Simulation summary

With optB88-vdW, we obtain for Mo_Ti in rock salt TiN in Fm3̄m (1 out of 16) (remark: doubtful: it includes the strain energy of another functional's geometry) a substitutional energy of 3.18 eV.
Calculations on the FePd (112̄0) surface in R3̄m (6.7 Å thick film) with PBEsol yield a magnetic moment of 1.66 μB/atom.
Calculations on the MgO (001) surface in Fm3̄m (17.0 Å thick film) with r2SCAN (remark: doubtful: it includes the strain energy of another functional's geometry) yield a specific surface energy of 1.16 J m⁻². In the lab, it shows a surface energy of 1.15 J/m² (rock-salt, (001) face).
With r2SCAN, we obtain for the Rb₂PdC₂ (112̄0) surface in P3̄m1 (5.3 Å thick film) an IP of 1.42 eV.
With PET-MAD-S 1.6 (machine-learned potential), we obtain for ordered ZrSe₁.₂₅S₀.₇₅ in P1 a heat of formation of -1.57 eV per atom.
Calculations on neutral In_Ga (next to 1 As and 3 P) in In₂Ga₃P₃As₂ in Cm (30 atoms per supercell, pure elements as reference) with PBE yield a defect formation energy of 0.32 eV.
Calculations on a two-dimensional structure of Bi₂Sb₂S₃Te₃ with HSE06@PBE (remark: doubtful) yield an IP of 6.35 eV.
Calculations on the (100) surface of Nb2MoN3 in Cmcm (4.4 Å film) with PET-MAD-S 1.6 (machine-learned potential) yield a specific surface energy of 2.41 J m⁻².
With MACE-MPA-0 (machine-learned potential), we obtain for Hf2RuNi in P4/mmm a lowest zone-centre optic mode frequency (negative when imaginary) of 68.21 cm-1.
With PBE, we obtain for Ti_Nb (site 3 of 3) in NbWCN in P3m1 (with 16.7% titanium) a unit-cell parameter a of 2.960 Å, a c-axis length of 17.15 Å, a mean distance between the dopant and its 6 nearest neighbours of 2.236 Å and a ΔV/V (per-atom volumes) of -0.605 %.
With r2SCAN+D3(BJ), we obtain for a two-dimensional structure of BiSbSTe₂ in R3m (3-layer) (remark: doubtful) a CBM depth below vacuum of 3.93 eV.
With PBE, we obtain for Ge_Ga in GaAlS₃ in C2/m (with 16.7% germanium) a unit-cell parameter a of 15.57 Å, a length of lattice vector b of 3.646 Å, a c-axis length of 7.137 Å, a mean distance between the dopant and its 4 nearest neighbours of 2.395 Å and a ΔV/V (per-atom volumes) of 0.836 %.
With PBEsol, we obtain for a two-dimensional structure of HfSnSeS₃ an IP of 6.44 eV.
With SCAN, we obtain for a (100) film of Ga2O3 (about 12 Å thick, with In for the outermost Ga) an IP of 7.06 eV.
With GLLB-SC, we obtain for TiO₂ in P3₂21 a calculated minimum direct energy gap of 5.948 eV. In the lab, TiO2 (anatase, I41/amd) shows a smallest direct gap of 3.98 eV (experiment quoted from earlier work).
With PBE, we obtain for a (10-10) film of CaLi2 (about 11 Å thick) a work function φ of 2.81 eV.
Calculations on the ordered Ge₀.₅Sn₀.₅O₂ (010) surface in Cmmm (6.6 Å thick film) with SevenNet-l3i5 (machine-learned potential) yield a specific surface energy of 0.80 J m⁻².
With PBE, we obtain for a slab cut parallel to the (110) plane of TaC (≈9 Å thick, Ta → Hf substitution at the outermost Ta sites) a work function φ of 3.37 eV.
Calculations on ZrSiC₂ in P3m1 with HSE06@PBE yield a calculated largest Eg near the Fermi energy of 1.533 eV and a calculated highest occupied to lowest unoccupied eigenvalue gap of 1.533 eV.
Calculations on neutral Sb_Ga (next to 1 As and 3 Sb) in ordered GaAs₀.₅Sb₀.₅ in P3m1 (periodic cell with 36 atoms) with r2SCAN yield an average outward displacement of the defect's nearest neighbors of 0.249 Å and a greatest distance moved by any host atom of 0.337 Å.
With PBE, we obtain for Mg₅ZnGaAl₃O₁₂ in Cm an average electron effective mass of 0.32 mₑ.
Calculations on a two-dimensional structure of molybdomenite (PbSeO₃) (2-layer) with LDA yield an IP of 5.93 eV.
Calculations on the γ''-NbNi₃ (100) surface in I4/mmm (7.2 Å thick film) with vdW-DF-C09 yield a N(E) within ~0.2 eV of EF of 0.988 states/eV per atom.
Calculations on Zn₃HgCd₄Te₈ in C2 with PBEsol yield a reciprocal of the direction-averaged inverse hole effective mass of 0.128 mₑ and an energy of mixing ΔE_mix (reference states: ZnCdTe₂ and HgCdTe₂, both in space group I4̄2d) of 3.387 meV/atom.